Calculated properties

Zn3P2S8 (space group P-4n2, no. 118) | DFT-r2SCAN | magnetization M: 0.00 μB per atom
rhombohedral CdUO4 | DFT-r2SCAN | surface V_O formation energy: 1.53 eV
AgBi5Nb4O18 (space group Cm, no. 8) | DFT-r2SCAN | compression modulus: 67 GPa
RuZnB (space group Fddd, no. 70) | r²SCAN+rVV10 | ΔE_f: -0.11 eV atom⁻¹
Y2FeGe4 (space group Amm2, no. 38) | DFT-r2SCAN | magnetization M: 0.00 μB per atom
Na4BaGe2Si10B2O30(01-1) slab (space group P-1, no. 2) | DFT-r2SCAN (remark: may be polar) | surface energy γ: 1.25 J m⁻²
3R-NbSe2 (space group R3m, no. 160), no spin | r²SCAN+rVV10 | volume: 22.2 Å³ per atom [experiment: NbSe2 (R3m): volume 21.62 Å³/atom (diffraction)]
BaGa2Se4 (space group Fddd, no. 70) | DFT-HSE06 | calculated bandgap energy: 2.97 eV
hexagonal Ta2N(0001) slab (space group P-31m, no. 162) | DFT-r2SCAN | work function: 4.85 eV
Cu6Zn3As4S12 (space group P1) | DFT-r2SCAN | magnetization M: 0.00 μB per atom
AgMg2InSe4 (space group Cm) | DFT-r2SCAN | shear modulus: 15 GPa | Young's modulus: 40 GPa
Mg7Hg8Si17As32 (space group I-4, no. 82), no spin | r²SCANh | calculated bandgap energy: 0.26 eV